Calculations on ordered InP<sub>0.5</sub>Sb<sub>0.5</sub> (P-4m2, tetragonal) with DFT-LDA yield a G<sub>Hill</sub> of 26.22 GPa, an E<sub>Hill</sub> of 68.21 GPa, a single-crystal elastic constant C11 of 98.15 GPa, a single-crystal elastic constant C12 of 28.65 GPa, a single-crystal elastic constant C13 of 44.69 GPa and a single-crystal elastic constant C33 of 81.07 GPa. Calculations on SnTiS<sub>2</sub>Se<sub>2</sub> (C2/m, monoclinic) (under uniaxial strain of +3% in the [010] direction) with PBE+D3(BJ) yield an average volume per atom of 22.4 Å^3/atom. Calculations on PtHfS<sub>4</sub> (P2/m, monoclinic) with rev-vdW-DF2 yield a computed energy band gap of 0.66 eV. With PBE+D3, we obtain for chalcopyrite AGS (I-42d, tetragonal) (+2% biaxial strain parallel to (001)) an average volume per atom of 21.4 Å^3/atom. As measured, unstrained AgGaS2 (I-42d) has a volume of 21.15 Å³/atom (diffraction). With HSE06 hybrid DFT, we obtain for TiZrBa<sub>2</sub>O<sub>6</sub> (P4/mmm, tetragonal) a computed E<sub>g</sub>^dir of 3.490 eV. Calculations on CuAu-ordered Ga<sub>0.5</sub>Al<sub>0.5</sub>As (P-4m2, tetragonal) (-2% biaxial strain parallel to (001)) with PET-OMat-S (machine-learned potential) yield a wavenumber of the lowest-lying optical phonon at the Brillouin zone centre (negative if imaginary) of 79.90 cm^-1. With SevenNet-0 (machine-learned potential), we obtain for AlAg (P-6m2, hexagonal) (under uniaxial strain of +2.4% in the [0001] direction) an E<sub>strain</sub> of 2.280 meV per atom and a uniaxial stress (tension positive) of 1.749 GPa. With SevenNet-0 (machine-learned potential), we obtain for NbTiBa<sub>2</sub>S<sub>6</sub> (P-3m1, trigonal) a single-crystal elastic constant C11 of 67.48 GPa, a single-crystal elastic constant C12 of 30.80 GPa, a single-crystal elastic constant C13 of 21.80 GPa, a single-crystal elastic constant C33 of 94.87 GPa and a single-crystal elastic constant C44 of -5.20 GPa.